Simulation summary

At the SevenNet-l3i5 (machine-learned potential) level, Sc2NS (R-3m) shows a shear modulus (Hill average) of 79.63 GPa, a Young's modulus (Hill average) of 196.2 GPa, an elastic constant C11 of 218.1 GPa, an elastic constant C12 of 59.87 GPa, an elastic constant C13 of 79.02 GPa and an elastic constant C33 of 230.2 GPa. At the HSE12s level, Zr5TiSn2 (I4/mmm) (+4.5% shear strain between [001] and [110]) (remark: without LO-TO splitting) shows a highest zone-center phonon frequency of 209 cm-1. At the MACE-MPA-0 (machine-learned potential) level, Ni2Sn (P4/nmm) shows an elastic constant C44 of 15.06 GPa, a Poisson's ratio (Hill average) of 0.396, a longitudinal speed of sound in a polycrystal of 4.361 km/s, a transverse speed of sound in a polycrystal of 1.812 km/s and an elastic Debye temperature of 249.2 K. At the r²SCAN level, SrAlSi (I41md) shows a phonon-limited resistivity at 300 K of 70.4 μΩ cm. According to r²SCANh, ScInN2 (P3m1) (-3% uniaxial strain along [1-100]) has a calculated smallest direct gap of 2.307 eV. According to MACE-MPA-0 (machine-learned potential), Y2HfP3 (I4/mmm) has a volume of 20.9 Å³/atom. According to r²SCAN, Al5P2As2Sb (Imm2) (at 2 GPa) has a longest distance from P to its first shell of neighbours of 2.386 Å and a change in volume of -2.448 %. At the MACE-MPA-0+D3(BJ) (machine-learned potential) level, Ag2Al2S3Se (C2) (remark: without LO-TO splitting) shows a highest zone-center phonon frequency of 435 cm-1. According to r²SCAN, GaPOS3 (P1) (+2.4% uniaxial strain along [001]) has a static dielectric constant of 7.1. At the N12 level, zinc blende cadmium(II) selenide (F-43m) (-1.5% uniaxial strain along [110]) (remark: without LO-TO splitting) shows a highest zone-center phonon frequency of 164 cm-1. As measured, unstrained CdSe (zincblende, F-43m) has a zone-centre TO phonon of 169 cm⁻¹ (300 K). At the PBEsol level, SrAcAlO4 (I4mm) shows an elastic constant C33 of 216.8 GPa, an elastic constant C44 of 80.85 GPa, a Poisson's ratio (Hill average) of 0.279, a longitudinal speed of sound in a polycrystal of 5.900 km/s, a transverse speed of sound in a polycrystal of 3.268 km/s and an elastic Debye temperature of 460.0 K. At the r²SCAN level, K3CuO2 (Ibam) shows a lowest optical phonon at the zone centre (negative if imaginary) of 24.48 cm⁻¹. At the rev-vdW-DF2 level, FeOCl-type zirconium chloronitride (remark: without LO-TO splitting) shows a highest zone-center phonon frequency of 645 cm-1. Experimentally, ZrNCl (R-3m) has a highest zone-centre phonon of 605 cm⁻¹ (Raman scattering). At the SevenNet-0 (machine-learned potential) level, BaSrTa2N2O4 (I4mm) (remark: doubtful: the cell and its end members may not have kept one structure) shows an energy of mixing from SrTaNO2 and BaTaNO2 in the P4mm structure of 4.369 meV/atom. At the r²SCAN level, BiP3 (R3) shows a lowest optical phonon at the zone centre (negative if imaginary) of 122.7 cm⁻¹, a mean lattice thermal conductivity at 300 K of 7.335 W/(m K), a lattice thermal conductivity across the c axis at 300 K of 6.753 W/(m K), a lattice thermal conductivity along the c axis at 300 K of 8.499 W/(m K) and a mean lattice thermal conductivity at 300 K with a single isotope of each element of 7.335 W/(m K). At the vdW-DF-C09 level, Y2SiC2N6 (C2/m) (remark: doubtful: the cell and its end members may not have kept one structure) shows an energy of mixing from Y2C3N6 and Y2Si3N6 in the C2/m structure of 255.2 meV/atom. According to PET-OMat-S (machine-learned potential), Y2B (R-3m) (on the lattice of Y2C) has a lowest optical phonon at the zone centre (negative if imaginary) of 111.8 cm⁻¹. At the LDA level, rubidium iodate (Pmn21) shows a calculated band gap of 2.22 eV. Experimentally, RbIO3 (R3m) has an optical gap of 4.0 eV (at an unstated temperature). According to LDA, Zr3Ag2PdAl3 (P-62m) (on the lattice of Zr3Rh2PdAl3) has a calculated band gap of 0.00 eV. At the HSE06 level, β-magnesium silver antimonide (+2.25% biaxial strain in the (100) plane) shows a density of states within about 0.2 eV of the Fermi level of 0.115 states/eV per atom, an energy relative to the unstrained cell of 7.911 meV/atom and a mean in-plane stress, positive in tension of 2.377 GPa. At the mBJ level, CsKNa2S2 (P4mm) shows a hole mass (harmonic mean over directions) of 2.140 m_e. According to PET-OMat-S (machine-learned potential), Sc3Ni (Immm) has a volume of 20.1 Å³/atom. At the r²SCANh level, LN-type zinc tin trioxide shows a calculated band gap of 2.98 eV. When it is measured, the band gap is 3.4 eV. At the AM05+SOC level, CaPdTe (P-6m2) shows a volume of 23.8 Å³/atom.